At the r2SCAN+rVV10 level, Rb3InGaP3 [P-6] shows a heat of formation of -0.46 eV atom⁻¹.

According to DFT-r2SCAN, NaAu3Se2 [P-3m1] has a heat of formation of -0.33 eV atom⁻¹.

At the DFT-r2SCAN level, Sr2CuSe [P3m1] shows a heat of formation of -1.17 eV atom⁻¹.

According to DFT-r2SCAN, LiZrSi [P4/nmm] has a heat of formation of -0.59 eV atom⁻¹.

According to r2SCAN+rVV10, Rb2PtSe2 [Immm] has a heat of formation of -0.87 eV atom⁻¹.

At the DFT-r2SCAN level, KY(CN2)2 [R-3m] shows a heat of formation of -0.79 eV atom⁻¹.

At the optB86b-vdW level, TiTa2Se6 [P-31m] shows a heat of formation of -0.92 eV atom⁻¹.

At the DFT-r2SCAN level, Ti2MnBe [Fm-3m] shows a heat of formation of -0.14 eV atom⁻¹.

At the DFT-r2SCAN level, Mg2Sn(CN2)N2 [P-3m1] shows a heat of formation of -0.59 eV atom⁻¹.

According to DFT (LDA), L10 ZrHg [P4/mmm] has a heat of formation of -0.35 eV atom⁻¹.

According to DFT-r2SCAN, CrV4CN4 [Amm2] has a heat of formation of -1.05 eV atom⁻¹.

At the r2SCAN+rVV10 level, beta-Ta2H [C222] shows a heat of formation of -0.20 eV atom⁻¹. When Ta2H (phase not stated) is measured, the formation enthalpy is -32.6 kJ/mol (single crystal, 298 K).

According to DFT-r2SCAN, Pt4PbSb3 [Imm2] has a heat of formation of -0.41 eV atom⁻¹.

At the DFT-r2SCAN level, YGa2 [P6/mmm] shows a heat of formation of -0.77 eV atom⁻¹. In experiments on YGa2 (P6/mmm), the formation enthalpy is -204 kJ/mol, or -0.706 eV per atom (give or take 0.024, by direct synthesis calorimetry).

According to DFT-PBEsol, Li4Zn5Si3 [P-6m2] has a heat of formation of -0.14 eV atom⁻¹.

At the DFT-r2SCAN level, K2Au5P2 [R-3m] shows a heat of formation of -0.20 eV atom⁻¹.

According to DFT-r2SCAN, Sc2Se3 [R-3] has a heat of formation of -1.94 eV atom⁻¹.

According to DFT-r2SCAN, AgSnSeI [P3m1] has a heat of formation of -0.30 eV atom⁻¹.

At the r2SCAN+rVV10 level, Bi2GeI2 [R-3m] shows a heat of formation of -0.14 eV atom⁻¹.

According to r2SCAN+rVV10, CsSc5Te8 [C2/m] (no spin) has a heat of formation of -1.49 eV atom⁻¹.

According to DFT-r2SCAN, TiTa2O7 [Cm] has a heat of formation of -3.15 eV atom⁻¹.

At the DFT-r2SCAN level, ThBe2H2 [Pmna] shows a heat of formation of -0.30 eV atom⁻¹.

According to DFT-r2SCAN, SrCdS2 [Pnma] has a heat of formation of -1.59 eV atom⁻¹.

According to r2SCAN+D4, GaOF [Pna21] has a heat of formation of -2.43 eV atom⁻¹.

According to DFT-r2SCAN, ThPd5 [C2/m] has a heat of formation of -0.65 eV atom⁻¹.

According to DFT-r2SCAN, LaSiI [P-3m1] has a heat of formation of -1.27 eV atom⁻¹.

At the DFT-r2SCAN level, LaLuAl2O6 [P21/m] shows a heat of formation of -3.57 eV atom⁻¹.

According to DFT-r2SCAN, LiSmSe2 [P3m1] has a heat of formation of -1.92 eV atom⁻¹.

According to r2SCAN+rVV10, Li3Pt2Bi2 [I-42d] has a heat of formation of -0.53 eV atom⁻¹.

At the DFT-PBEsol level, Ni6Be5Si4 [P-3m1] shows a heat of formation of -0.48 eV atom⁻¹.

According to r2SCAN+rVV10, Cs3Sn2Br7 [I4/mmm] has a heat of formation of -1.47 eV atom⁻¹.

According to DFT-r2SCAN, RbPtTl [P63/mmc] (nonmagnetic calculation) has a heat of formation of -0.14 eV atom⁻¹.